DFT results

compound, space group, system, functional, result, observed
rhombohedral BaTiO3, -, -0.8% biaxial strain in the (0001) plane, PBE, lattice constant a 5.693 Å; lattice constant c 7.101 Å; density 5.828 g/cm³; mean distance to the nearest neighbour 2.056 Å; shortest distance from Ti to its first shell of neighbours 1.871 Å; longest distance from Ti to its first shell of neighbours 1.871 Å, "unstrained BaTiO3 (R3m): a = 5.654, c = 6.954 Å (diffraction); unstrained BaTiO3 (tetragonal, P4mm): density = 5.9988 g/cm³ (single crystal, 298 K)"
tetragonal Co1 O1, #119, -, PBE, lattice constant a 3.214 Å; lattice constant c 4.416 Å; density 5.455 g/cm³; mean distance to the nearest neighbour 1.950 Å; shortest distance from Co to its first shell of neighbours 1.950 Å; longest distance from Co to its first shell of neighbours 1.950 Å, Co1 O1 (phase not stated): density = 6.45 g/cm³ (cubic)
orthorhombic Ge1 Si1 Ti1, #22, -1.5% uniaxial strain along [100], PBEsol, lattice constant a 4.808 Å; lattice constant b 8.364 Å; lattice constant c 8.668 Å; density 5.662 g/cm³; mean distance to the nearest neighbour 2.572 Å; shortest distance from Si to its first shell of neighbours 2.569 Å, -
orthorhombic O3 Si1 Zn1, #72, -, PBEsol, lattice constant a 9.373 Å; lattice constant b 10.92 Å; lattice constant c 5.497 Å; density 3.341 g/cm³; mean distance to the nearest neighbour 1.691 Å; shortest distance from O to its first shell of neighbours 1.628 Å, O3 Si1 Zn1 (amorphous): density = 3.86 g/cm³ (glass)
orthorhombic Ag1 Cu2 Ni3 Sn2, #25, +1.2% biaxial strain in the (001) plane, PBE, lattice constant a 4.407 Å; lattice constant b 5.789 Å; lattice constant c 4.593 Å; density 9.189 g/cm³; mean distance to the nearest neighbour 2.648 Å; shortest distance from Cu to its first shell of neighbours 2.658 Å, -
orthorhombic Co1 Mo2 Ru1 Si2, #47, -, PBE, lattice constant a 3.843 Å; lattice constant b 4.120 Å; lattice constant c 5.856 Å; density 7.309 g/cm³; mean distance to the nearest neighbour 2.427 Å; shortest distance from Si to its first shell of neighbours 2.385 Å, -
orthorhombic Ta2 W3, #69, +1% uniaxial strain along [100], PBEsol, lattice constant a 3.212 Å; lattice constant b 4.544 Å; lattice constant c 22.53 Å; density 18.45 g/cm³; mean distance to the nearest neighbour 2.737 Å; shortest distance from Ta to its first shell of neighbours 2.778 Å, -
orthorhombic Mo1 O8 Ta1 V2, #65, -1.5% uniaxial strain along [100], PBE, lattice constant a 6.507 Å; lattice constant b 6.700 Å; lattice constant c 6.002 Å; density 6.432 g/cm³; mean distance to the nearest neighbour 1.975 Å; shortest distance from Mo to its first shell of neighbours 1.950 Å, -
CaCuZrO4, I4mm, -, PBEsol, lattice constant a 3.745 Å; lattice constant c 11.43 Å; density 5.361 g/cm³; mean distance to the nearest neighbour 2.029 Å, -
orthorhombic La2 O6 Sc1 Y1, #38, at 5 GPa, PBEsol, lattice constant a 3.734 Å; lattice constant b 9.151 Å; lattice constant c 8.344 Å; density 5.914 g/cm³; mean distance to the nearest neighbour 2.179 Å; shortest distance from La to its first shell of neighbours 2.334 Å, -
monoclinic ordered K0.5Na0.5HS, #6, -, PBE, lattice constant a 4.224 Å; lattice constant b 4.938 Å; lattice constant c 6.329 Å; density 1.638 g/cm³; mean distance to the nearest neighbour 1.859 Å; β of the conventional cell 99.99 °, -
monoclinic ordered BaAl2As0.5P1.5, #4, -1.5% uniaxial strain along [100], PBE, lattice constant a 7.312 Å; lattice constant b 9.917 Å; lattice constant c 7.636 Å; density 3.652 g/cm³; mean distance to the nearest neighbour 2.590 Å; shortest distance from As to its first shell of neighbours 2.519 Å, -
monoclinic Nb2 O10 Ta1 V1, #6, -0.5% uniaxial strain along [100], PBEsol, lattice constant a 3.905 Å; lattice constant b 3.774 Å; lattice constant c 12.66 Å; density 5.139 g/cm³; mean distance to the nearest neighbour 1.829 Å; shortest distance from Ta to its first shell of neighbours 1.867 Å, -
YScO3, P3m1, -, r²SCAN, lattice constant a 3.530 Å; lattice constant c 5.727 Å; density 4.886 g/cm³; mean distance to the nearest neighbour 2.167 Å, "YScO3 (perovskite, Pnma): density = 4.931 g/cm³ (from unit-cell volume)"
orthorhombic N2 O1 Ti2, #36, -, PBE, lattice constant a 10.09 Å; lattice constant b 6.052 Å; lattice constant c 5.466 Å; density 2.780 g/cm³; mean distance to the nearest neighbour 1.859 Å; shortest distance from N to its first shell of neighbours 1.908 Å, -
hexagonal Cu7 Mn3 Sb3, #176, -, PBE, lattice constant a 10.29 Å; lattice constant c 4.271 Å, -